Calculated properties

AuCl (aurous chloride), sheet by DFT-LDA -> hole eff. mass (directional harmonic avg.) 0.531 m_e
Cu2NbN2Br (space group P-6m2) by DFT-LDA -> heat of formation -0.39 eV atom⁻¹
w-boron nitride, -3% (10-10) biaxial strain by GGA-PBE -> atomic volume 5.6 Å³/atom [lab value: unstrained BN (F-43m): volume = 5.91 Å³/atom (diffraction)]
HfPtS4 (space group P2/m), +2% biaxial strain in the (100) plane, other dimensions held by HSE -> calculated Eg (direct) 1.927 eV
NbTiAl10 (space group R-3, rhombohedral) by PET-OMAD-S (machine-learned potential) (remark: without LO-TO splitting) -> highest Γ-point phonon frequency 360 cm-1
MnRhCoSn (space group F-43m, cubic), P = 15 GPa by GGA-PBEsol (remark: doubtful) -> D(E) averaged from about 0.2 eV below to about 0.2 eV above EF 0.281 states/eV per atom, spin polarization P close to the Fermi level 69.56 %
LuCl3 (space group P63/m) by rSCAN -> calculated Eg (direct) 4.363 eV
ordered SnS0.5Se1.5 (space group P-6m2, hexagonal) by DFT-LDA (remark: doubtful: it relaxed to a cell whose proportions differ from the given one's by over 8%) -> D(E) averaged from about 0.4 eV below to about 0.4 eV above EF 0.451 states/eV per atom
Sr2SnTiO6 (space group P4/mmm, tetragonal) by MACE-MPA-0 (machine-learned potential) -> heat of formation -2.81 eV atom⁻¹
Sc2InN3 (space group C2/m, monoclinic), C2/m chemical order, 50% hetero-pairs by PET-MAD-S 1.6 (machine-learned potential) -> energy per atom referenced to the C2/m-ordered phase with 44% unlike pairs 7.410 meV per atom
VZrSe4, sheet by revPBE -> magnetization M 0.19 μ_B/atom
Ga3AlP2As2 (space group Cm, monoclinic) by AM05 (remark: doubtful: it includes the strain energy of another functional's geometry) -> heat of formation -0.38 eV atom⁻¹
HfSiC2 (space group P6_3mc, hexagonal), P3m1 chemical order, 50% hetero-pairs by GGA-PBE -> energy per atom referenced to the P3m1-ordered phase with 25% unlike pairs 60.95 meV per atom
YbGeP2 (space group P3m1, trigonal), P = 2 GPa by GGA-PBEsol (remark: doubtful) -> D(E) averaged from about 0.2 eV below to about 0.2 eV above EF 0.293 states/eV per atom, mean Fermi velocity ⟨vF⟩ 3.120 10⁵ m/s
Hf2ZrCr2N5 (space group R3m, rhombohedral), +1.5% (0001) biaxial strain by GGA-PBEsol -> calculated bandgap energy 0.00 eV
GeBiSbS4 (space group I-4m2, tetragonal) by GGA-PBE -> heat of formation -0.19 eV atom⁻¹